Calculated properties

Task: estimate the DFT (PBEsol) result for SnGe7C2 (I-4m2).
Answer: E_form 0.53 eV atom⁻¹

Task: estimate the MACE-MPA-0 (machine-learned potential) result for CdPb3Se3Te (R3m) (remark: without LO-TO splitting).
Answer: top zone-centre optical mode 148 cm^-1

Task: estimate the SevenNet-0 (machine-learned potential) result for ZnHgO2 (C2/c).
Answer: cell volume per atom 14.0 A^3/atom

Task: estimate the hybrid DFT (HSE06) result for CaAuZn2Ge (calcium gold zinc germanide) (I4mm).
Answer: cell volume per atom 19.7 A^3/atom

Q: What does HSE06+D3(BJ) give for InGaTe2 (indium gallium telluride) (P3m1) (-2.4% biaxial strain in the (0001) plane)?
A: The calculated E_g (direct) is 1.486 eV, the strain-induced change in total energy is 9.871 meV/atom and the half-trace of the in-plane stress tensor (compression negative) is -2.198 GPa.

Task: estimate the DFT (r2SCAN) result for Mg2Pb3S3Se2 (R-3m).
Answer: lowest ω_opt(Γ) (< 0 if imaginary) 34.15 cm^-1

Task: estimate the hybrid DFT (HSE06) result for Rb2TaSCl5 (I4mm).
Answer: E_form -1.73 eV atom⁻¹

Q: What does DFT (r2SCAN) give for intermetallic Ti3ReCo2 (P4/mmm)?
A: The cell volume per atom is 13.7 A^3/atom.

When unstrained InS (orthorhombic, Pnnm) is measured, the band gap is 2.11 eV (single crystal, 10 K, optical absorption).
Q: What does DFT-LDA give for InS (Pnnm) (+1% biaxial strain in the (100) plane)?
A: The calculated band gap is 1.14 eV.

Q: What does hybrid DFT (HSE06) give for intermetallic ZrAl2Ga (I4/mmm)?
A: The E_form is -0.55 eV atom⁻¹.

Task: estimate the DFT (r2SCAN) result for intermetallic MgPt2In (Pmm2).
Answer: E_form -0.71 eV atom⁻¹

Q: What does PET-MAD-S 1.6 (machine-learned potential) give for intermetallic Zr4Nb4Al3Ga (Amm2)?
A: The max. Γ phonon freq. (computed cell) is 316.0 cm^-1.

Task: estimate the BEEF-vdW result for MgY2Te4 (magnesium yttrium telluride) (R-3m) (on the lattice of MgBi2Te4).
Answer: lowest ω_opt(Γ) (< 0 if imaginary) 28.12 cm^-1

Q: What does hybrid DFT (HSE06) give for VNbMoP3 (vanadium niobium molybdenum phosphide) (R3) (-0.8% biaxial strain in the (0001) plane)?
A: The calculated band gap is 0.00 eV.

Task: estimate the MACE-MPA-0 (machine-learned potential) result for MgZr3N (magnesium zirconium nitride) (Pmmm) (at 8 GPa).
Answer: cell volume per atom 17.8 A^3/atom

Task: estimate the HSEsol result for intermetallic HfTiCu4In2 (P4/mmm) (remark: without LO-TO splitting).
Answer: top zone-centre optical mode 242 cm^-1

Q: What does DFT (PBEsol) give for intermetallic HfTiMoNi (P4mm)?
A: The E_form is -0.26 eV atom⁻¹.

Q: What does HLE17 give for Cd2HgSSe2 (P3m1)?
A: The electron band mass is 0.10 m0.

Q: What does DFT (PBEsol) give for Zr4In2CO (P-3m1)?
A: The calculated band gap is 0.00 eV.

Task: estimate the hybrid DFT (HSE06) result for WAlO4 (tungsten aluminum oxide) (C2/m).
Answer: mean bond length at the Al site for 6-fold coordination 1.902 Å

Q: What does DFT-LDA give for InAl3N4 (indium aluminum nitride) (P3m1) (+0.8% biaxial strain in the (0001) plane)?
A: The cell volume per atom is 11.5 A^3/atom.

Q: What does DFT-LDA give for BeCu2GeS4 (I-42m)?
A: The orientationally averaged effective hole mass (harmonic average) is 0.310 m0, the polycrystalline shear modulus in the Voigt-Reuss-Hill approximation is 44.03 GPa, the isotropic Young's modulus in the Voigt–Reuss–Hill (VRH) scheme is 115.1 GPa, the C11 is 133.7 GPa and the C12 is 79.10 GPa.

Q: What does DFT (PBEsol) give for intermetallic YAgGa (P-6m2)?
A: The DOS near E_F (about ±0.4 eV) is 0.524 states/eV per atom, the polycrystalline shear modulus in the Voigt-Reuss-Hill approximation is 44.55 GPa, the isotropic Young's modulus in the Voigt–Reuss–Hill (VRH) scheme is 113.9 GPa, the C11 is 171.1 GPa, the C12 is 65.97 GPa and the C13 is 53.35 GPa.

Task: estimate the r²SCAN+rVV10 result for Sc2Se2Te (R-3m).
Answer: electron band mass 0.74 m0